At the mTASK level, an Ir dopant on an Al site (Ir_Al) in Ti2AlC MAX phase (1 in 8) shows a density of states within about 0.4 eV of the Fermi level of 0.434 states/eV per atom.

According to r²SCAN, a neutral In interstitial (In_i) in CuIn (I4/m, No. 87) (24-atom cell, In-rich) has a formation energy of 0.75 eV.

According to HSE06, half-Heusler ZrNiGe (F-43m, No. 216) has a computed band gap of 0.83 eV.

When MgZnO2 (alloy, P63mc) is measured, the band gap is 4.5 eV (film). According to HSE06, MgZnO2(100) (Pmma, No. 51) (6.4 Å film) has a computed smallest direct gap of 3.897 eV.

At the B1WC level, SrCaSb (I4/mmm, No. 139) shows a computed widest gap near the Fermi level of 0.884 eV and a computed gap between filled and empty levels of 0.884 eV.

At the HSE06 level, Cs2AgCoI4Cl2 (C2/m, No. 12) shows a density of 4.396 g/cm³, a mean distance to the nearest neighbour of 2.724 Å, a lattice constant a of 13.78 Å, a lattice constant b of 7.909 Å, a lattice constant c of 7.104 Å and a β of the conventional cell of 99.46 °.

At the r²SCAN level, a neutral Ge vacancy defect (Vac_Ge) in CaCo2SiGe (I4mm, No. 107) (25-atom cell, from the pure elements) shows a formation energy of 3.48 eV.

At the mBEEF level, a neutral Cd-on-Ba antisite in Ba2CdH6 (I4/mmm) (36-atom cell, from the pure elements) (remark: doubtful: it includes the strain energy of another functional's geometry) shows a formation energy of 2.80 eV.

At the rMS-RPBEl level, CaScB4 (P6/mmm, No. 191) shows a density of states within about 0.4 eV of the Fermi level of 0.217 states/eV per atom.

According to HSE06, Sc3GeTe2(010) (C2/c, No. 15) (12.0 Å film) has a computed band gap of 0.00 eV.

According to HSE06, In3Ga2As2Sb3(11-20) (R3m, No. 160) (6.6 Å film) has a computed band gap of 0.75 eV.

At the MVS level, TaRh(101) (P4/mmm, No. 123) (4.6 Å film) shows a density of states within about 0.2 eV of the Fermi level of 1.188 states/eV per atom.

At the LDA level, a neutral As-on-P antisite in Rb2AsP2 (Fmmm) (50-atom cell, from the pure elements) (remark: doubtful: it includes the strain energy of another functional's geometry) shows a formation energy of 0.05 eV.

According to HSE06, Mg4ZnCdO6 (Pm, No. 6) has a formation energy of -2.26 eV per atom.

At the LDA level, CaPtGeSi2(100) (I4mm, No. 107) (12.8 Å film) (remark: doubtful: it includes the strain energy of another functional's geometry) shows a surface energy of 1.07 J/m².

According to PBEsol, a (10-10) film of La2Pd6Al (about 10 Å thick (on the ordered crystal's own axes), with Ce for the outermost La) has a mean distance to the nearest neighbour of 2.547 Å, a height between the outermost atoms of 7.979 Å and a distance from a replaced site to the nearest atom of the rest of the film of 2.798 Å.